Simulation summary

Formula & Symmetry & System & Functional & Mean atomic volume [A^3/atom] & experimental value \\
\hline
ordered Cd₀.₂₅Hg₀.₇₅Te & #215 & - & AM05 & 35.0 & - \\
ordered Hf₀.₅Ti₀.₅VSi₄ & #8 & biaxial ε∥ = +1%, (001) plane & MACE-MPA-0 (machine-learned potential) & 14.3 & - \\
GeBi₂P₂I₂ & #166 & - & rev-vdW-DF2 & 28.6 & - \\
Ru5Pt3 & P-6m2 & +0.8% biaxial strain in the (0001) plane & MACE-MPA-0 (machine-learned potential) & 14.7 & - \\
ordered Cd₀.₂Zn₀.₈S & #160 & biaxial ε∥ = -2.4%, (101̄0) plane & MACE-MPA-0 (machine-learned potential) & 20.8 & - \\
AlB₂N₃ & #194 & - & PBE+D3(BJ) & 11.2 & - \\
Ni3GeS4O & P-6m2 & - & DFT (PBE) & 15.5 & - \\
Cu₂Cd & #139 & - & PET-OMat-S (machine-learned potential) & 14.8 & - \\
ordered Ga₀.₇₅Al₀.₂₅As & #38 & at 4 GPa & PET-OMat-S (machine-learned potential) & 22.4 & - \\
SnBaO₂ & #99 & - & rev-vdW-DF2 & 18.5 & - \\
ordered Sr₀.₅Ca₀.₅O & #62 & - & DFT (PBEsol) & 15.6 & - \\
Pd₃Pt₃La₂ & #115 & biaxial ε∥ = -1%, (100) plane & DFT-LDA & 17.5 & - \\
ordered Zr₀.₅Hf₀.₅WSi₂ & #25 & at 4 GPa & DFT-LDA & 15.4 & - \\
Pd₂Co₅ & #12 & biaxial ε∥ = -1.5%, (100) plane & EAM (force field) & 12.2 & - \\
ordered In₀.₄Al₀.₆Sb & #160 & - & DFT (PBE) & 32.3 & - \\
lanarkite (Pb₂SO₅) & - & under uniaxial strain of -3% in the [010] direction & DFT (PBE) & 16.4 & unstrained Pb2SO5 (C2/m): volume 15.39 Å³/atom (diffraction) \\
HfSiC₂ & #6 & - & DFT (PBE) & 12.4 & - \\
Nb₂CO & #166 & - & DFT (PBEsol) & 11.3 & - \\
Te2MoO9 & P4/mmm & - & PET-MAD-S 1.6 (machine-learned potential) & 13.6 & - \\
Rh₃LaB₂ & #191 & - & r2SCAN meta-GGA & 13.7 & volume 13.63 Å³/atom (diffraction) \\
Mo4Se5Te3 & P3m1 & +1.2% biaxial strain in the (0001) plane & PET-OMat-S+D3(BJ) (machine-learned potential) & 21.7 & - \\
Mo₂WTaSe₈ & #8 & under uniaxial strain of +2.25% in the [010] direction & r²SCAN+rVV10 & 21.3 & - \\
rock-salt InN & Fm-3m & - & DFT (PBEsol) & 12.5 & InN (P63mc): volume 15.39 Å³/atom (diffraction) \\
HfZr2O6 & P-3m1 & at 2 GPa & DFT (PBEsol) & 10.7 & - \\
ordered Sc₀.₅Al₀.₅N & #5 & - & DFT (PBE) & 10.1 & - \\
NiRuGeSi & #6 & - & DFT (PBE) & 13.8 & - \\
SnSi4Ge5 & I-4 & -0.8% uniaxial strain along [001] & PET-OMat-S (machine-learned potential) & 23.2 & - \\
ordered Hg₀.₅Zn₀.₅Se₀.₅Te₀.₅ & #160 & biaxial ε∥ = +2.4%, (0001) plane & Stillinger-Weber (force field) & 29.0 & - \\
ordered SnS₀.₅Se₀.₂₅Te₀.₂₅ & #6 & biaxial ε∥ = +1%, (100) plane & rev-vdW-DF2 & 28.0 & - \\
TiZnCdSe₄ & #82 & biaxial ε∥ = -3%, (001) plane & PET-OMAD-S (machine-learned potential) & 24.6 & - \\
PtCu2Al3 & Fmm2 & at 3 GPa & r2SCAN meta-GGA & 13.8 & - \\
Ti2NiCu & P21/m & - & EAM (force field) & 14.5 & - \\